Compound; Space group; Theory; Result; experiment
NaCl-type GaN; -; LDA; volume 9 Å³/atom; GaN (P63mc): volume = 11.52 Å³/atom (diffraction)
Fe4IrRhSi2; P-4m2; r²SCAN; "density of states within about 0.2 eV of the Fermi level 0.382 states/eV per atom; spin polarisation near the Fermi level 13.97 %; largest spin moment on one atom 3.034 μB; orbital moment of the most magnetic element 0.041 μB"; -